DFT results

Al6PSb5 (space group Pmmm), at 1.5 GPa by DFT (r2SCAN) => volume 20.5 Å3/atom
C2In13 (space group R-3m) by BEEF-vdW => volume 30.8 Å3/atom
BF2KMg2O3 (space group R32) by SevenNet-l3i5 (machine-learned potential) => volume 17.4 Å3/atom
Ga2VZn (space group I-4m2), +2.4% [001] uniaxial strain by DFT-LDA => volume 13.9 Å3/atom
BaNiO3 (barium nickelate) (space group P6_3mc), (10-10) in-plane biaxial strain of +2% by DFT (PBEsol) => volume 13.3 Å3/atom [observed: unstrained BaNiO3 (P63mc): volume = 13.20 Å³/atom (diffraction)]
Hf3O8Ti (space group Cmmm) by DFT (PBEsol) => volume 10.3 Å3/atom
CF3I (space group Cmce), under 0.5 GPa by DFT-LDA => volume 17.4 Å3/atom
Au2BaMgZn (space group F222), I-4m2 ordering by DFT (r2SCAN) => volume 23.8 Å3/atom
Au5Ta (space group P4/mmm), +1.5% [100] uniaxial strain by EAM (force field) => volume 17.4 Å3/atom
Fe6GeNi (space group P4/mmm) by DFT (PBEsol) => volume 11.3 Å3/atom
HgS3TeZn3 (space group P3m1) by DFT-LDA => volume 22.5 Å3/atom
NiAs-type barium oxide (space group P6_3/mmc), (11-20) in-plane biaxial strain of -1.6% by rigid-ion Morse (force field) => volume 20.6 Å3/atom